Simulation summary

- Sc2BiSbSe4Te2 (space group Cm): r2SCAN+D3(BJ) mean Sc-site bond distance (CN = 6) 2.749 Å
- AgAu (space group R-3m): r2SCAN meta-GGA mean atomic volume 17.4 Å³ per atom
- Al5P3Sb2 (space group R3m): GGA-PBEsol lowest zone-center optical phonon frequency (negative if imaginary) 38.88 cm-1
- InB4P5 (space group Imm2): GGA-PBEsol mean atomic volume 13.6 Å³ per atom
- TaBSe (space group R-3m): vdW-DF2 N(E) within ~0.2 eV of E_F 0.190 states/eV per atom
- InGaNAs (space group Pmn2_1), (001)-plane biaxial strain: -3%, cell clamped out of plane: MS1 N(E) within ~0.2 eV of E_F 0.018 states/eV per atom, strain-induced change in total energy 22.60 meV/atom, average of the two in-plane principal stresses (tension taken as positive) -6.711 GPa
- Sr2MgSe3 (space group Immm), on the lattice of Ca2MgSe3: r2SCAN meta-GGA strong-absorption onset (α = 10 μm⁻¹) 3.449 eV, reflectivity at 589 nm 18.56 %, refractive index n (λ = 589 nm) 2.514, k (589 nm) 0.000, refractive index n (λ = 193 nm) 2.714, k (193 nm) 1.419
- ZnCdSSe (space group P3m1), (0001)-plane biaxial strain: -2.4%: GGA-PBEsol calculated energy band gap 1.03 eV; vs experiment: Cd0.5Zn0.5S0.5Se0.5 (wurtzite, P63mc): band gap 2.45 eV (film, 300 K, optical transmission)
- PbAlCa6O2 (space group Fm-3m): HSE06 hybrid DFT mean atomic volume 22.7 Å³ per atom
- Mo3NbZr2 (space group R-3m): r2SCAN meta-GGA mass per unit volume 8.333 g/cm³, average nearest-neighbor distance ⟨d_NN⟩ 2.851 Å, length of lattice vector a 5.378 Å, unit-cell edge length c 13.44 Å, mean Zr-site bond distance (CN = 16) 3.210 Å
- KRbCdSnCl6 (space group R3): GGA-PBEsol mean atomic volume 29.2 Å³ per atom
- TiMoCN (space group P31m): PET-OMAD-S (machine-learned potential) lowest zone-center optical phonon frequency (negative if imaginary) 200.3 cm-1